Simulation summary

Task: estimate the r²SCAN result for tetragonal Ta2WMo3N2 [P4mm].
Answer: density 13.51 g/cm³, energy above competing phases 21 meV/atom and states at Fermi level 0.23 per eV per atom

Q: What does r²SCAN+rVV10 give for triclinic Rb12Th6P2Se17 [P1]?
A: The density is 5.06 g/cm³, the energy above competing phases is 52 meV/atom and the cohesive energy is 4.43 eV/atom.

Task: estimate the Boltzmann equation in r²SCAN+rVV10 result for cubic InGa3Sb4 [P-43m].
Answer: share of the lattice thermal conductivity that is tunnelling between modes at 300 K by the Boltzmann equation in r2SCAN 1.00 %, ratio of the best direction's lattice thermal conductivity to the worst's at 300 K by the Boltzmann equation in r2SCAN 1.00, lattice thermal conductivity in its worst direction at 300 K by the Boltzmann equation in r2SCAN 17.40 W/(m K), mean width of the phonons, as a share of their frequency, at 300 K by the Boltzmann equation in r2SCAN 0.60 % and mean lattice thermal conductivity in r2SCAN with dispersion forces at 300 K 17.4 W/(m K)

Q: What does r²SCAN+rVV10 give for the cubic Ag3VSe4(311) surface [P-43m] (remark: may be polar)?
A: The surface energy is 0.49 J/m².

Task: estimate the r²SCAN result for cubic PrScPt4 [F-43m].
Answer: volume 18.6 Å³ per atom

Q: What does a thermal average over PBEsol's bands (fitted to HSE06's) give for rhombohedral aluminium carbide (remark: not converged)?
A: The holes' conductivity mass on HSE06's bands is 2.324 mₑ.

Q: What does r²SCAN give for hexagonal MgNb2O4 [P63/mmc]?
A: The electronic permittivity is 7.86, the lowest optical vibration at Γ is 29 cm⁻¹ and the highest vibration at Γ, with the longitudinal shift is 788 cm⁻¹.

Q: What does r²SCAN give for YBiCl6 [R3]?
A: The density is 3.24 g/cm³, the energy above competing phases is -1 meV/atom and the cohesive energy is 3.66 eV/atom.

Experiment gives MgSnN2 (alloy, Fm-3m) a band gap of 2.3 eV.
Task: estimate the HSE result for MgSnN2 [P21/c].
Answer: calculated least direct gap 2.21 eV, density 4.90 g/cm³ and energy above competing phases 58 meV/atom

Task: estimate the r²SCAN result for the cubic PbTh7O16(331) surface [Fm-3m].
Answer: surface energy 1.11 J/m²

Q: What does Boltzmann equation in the hybrid HSE06 give for Mg4CuAg3Sb4 [I-4m2] (temperature: 300) (remark: k-mesh untested)?
A: The mean lattice thermal conductivity at 300 K by the Boltzmann equation in HSE06 is 0.66 W/(m K), the lattice thermal conductivity in its worst direction at 300 K by the Boltzmann equation in HSE06 is 0.63 W/(m K) and the ratio of the best direction's lattice thermal conductivity to the worst's at 300 K by the Boltzmann equation in HSE06 is 1.14.

Q: What does r²SCAN give for hexagonal Y2Re3Ru [P63/mmc]?
A: The shear modulus is 52 GPa and the Young's modulus is 144 GPa.

Q: What does GGA-PBEsol give for monoclinic ScZr3N3 [Cm]?
A: The shear modulus is 124 GPa and the Young's modulus is 308 GPa.

Q: What does Boltzmann transport at a constant relaxation time (r²SCAN's bands fitted to HSE06's, with spin-orbit coupling) give for tetragonal La2ScCu3Sb4 [I-42d] (temperature: 300, bands: hse06)?
A: The Seebeck coefficient without doping at 300 K is -52 μV/K.

Q: What does r²SCAN give for the (100) facet of monoclinic barium orthogermanate (Ba2GeO4) [P21/c]?
A: The surface energy is 0.72 J/m².

Q: What does r²SCAN give for cubic Nb13Ge3 [Fm-3]?
A: The energy of formation is -0.29 eV per atom.

Q: What does r²SCAN give for trigonal LiYMg8 [P3m1] (remark: the magnetic order is undecided)?
A: The largest atomic moment is 0.10 μB, the magnetisation is 0.01 T and the size of the spin polarisation at Fermi level is 1 %.

Task: estimate the r²SCAN result for Co7Pt [Fm-3m].
Answer: largest atomic moment 2.04 μB, magnetisation 1.74 T, size of the spin polarisation at Fermi level 68 % and lead of parallel spins over the best other order 136 meV per magnetic atom

Measurements on AsP (alloy, Cmce) find a band gap of 0.23 eV (FTIR absorption).
Task: estimate the HSE result for orthorhombic AsP [Pnma].
Answer: calculated band gap 0.61 eV

Task: estimate the r²SCAN result for orthorhombic ZnBeO2 [Pna21].
Answer: net moment 0.00 μB per atom

Q: What does phonons alone in PBEsol, at 300 K give for tetragonal Ni3PdZn4 [I4/mmm]?
A: The mean free path of electrons at 300 K is 26.8 nm.

Q: What does HSE give for calcite-type thulium borate?
A: The electronic permittivity is 3.07, the lowest optical vibration at Γ is 108 cm⁻¹ and the highest vibration at Γ, with the longitudinal shift is 1399 cm⁻¹.

Q: What does r²SCAN give for HfNb12O29 [I-4m2]?
A: The density is 5.20 g/cm³, the energy above competing phases is 67 meV/atom, the cohesive energy is 6.80 eV/atom and the states at Fermi level is 0.31 per eV per atom.

Q: What does r²SCAN+rVV10 give for trigonal Ca2InS3 [P-3m1]?
A: The ratio of the second-greatest to the greatest of the three principal plasma energies is 0.85, the share of sunlight that a flat surface absorbs is 78 %, the transmittance of daylight through a film 10 nm thick is 77 %, the plasmonic quality −ε1/ε2 at 1550 nm is 0.00 and the reflectance at 1550 nm is 13 %.

Task: estimate the r²SCAN result for Sc3InO6 [Pcca].
Answer: energy of formation -3.34 eV per atom

Task: estimate the vdW-DF3-opt2 result for rhombohedral Ge2Se3 [R-3m].
Answer: density 5.73 g/cm³, energy above competing phases 17 meV/atom and states at Fermi level 0.46 per eV per atom

Task: estimate the DD-RSH-CAM with spin-orbit coupling result for NH4In4IBr4 [P-4].
Answer: calculated excess of the least direct gap over the band gap by DD-RSH-CAM 0.16 eV

Task: estimate the Boltzmann equation in the hybrid HSE06 result for orthorhombic Cu3InO6 [Cmmm].
Answer: share of the lattice thermal conductivity that is tunnelling between modes at 300 K by the Boltzmann equation in HSE06 3.11 % and mean width of the phonons, as a share of their frequency, in HSE06 at 300 K 2.0 %

Task: estimate the r²SCAN+U result for the cubic Ra2CaWO6(110) surface [Fm-3m].
Answer: ionization potential 5.22 eV

Q: What does r²SCAN give for KF [Fm-3m]?
A: The net moment is 0.00 μB per atom.

Q: What does GGA-PBEsol give for orthorhombic lanthanum scandate?
A: The hole self-trapping energy by the polaron equations is 0.32 eV, the depth of the self-trapped hole's level by the polaron equations is 1.22 eV, the root-mean-square radius of the self-trapped hole is 2.3 Å, the largest move of an atom round the self-trapped hole is 0.12 Å, the electron self-trapping energy by the polaron equations is 0.16 eV and the depth of the self-trapped electron's level by the polaron equations is 1.04 eV.

Task: estimate the r²SCAN result for triclinic Hg3FeO6 [P-1].
Answer: largest atomic moment 1.26 μB, magnetisation 0.00 T and lead of parallel spins over the best other order -10 meV per magnetic atom